Formula & Symmetry & Case & Method & Result & expt. \\
\hline
B8 MgTe & - & (11-20) face, 8.4 Å film & PBEsol & conduction band minimum below the vacuum level 4.22 eV & - \\
La3IrPd2Sn3 & P-62m, No. 189 & - & PBEsol & electronic density of states near the Fermi level (within about 0.2 eV) 0.432 states/eV per atom; Voigt–Reuss–Hill shear modulus 47.02 GPa; VRH Young's modulus 122.1 GPa; elastic stiffness coefficient c11 153.6 GPa; elastic stiffness coefficient c12 59.92 GPa; elastic stiffness coefficient c13 80.21 GPa & - \\
chalcopyrite AgAlTe2 & - & substitutional iron on the silver site, 1 in 8 & DD-r²SCANH & theoretical largest eigenvalue gap in the neighborhood of the Fermi level 1.541 eV; theoretical energy separation between the highest filled and lowest empty states 1.541 eV; cell spin magnetic moment 3 μB; maximum local spin moment 2.901 μB & undoped AgAlTe2 (I-42d): band gap 2.35 eV \\
RbClF6 & R-3, No. 148 & - & DD-RSH-CAM & theoretical band gap 6.98 eV & - \\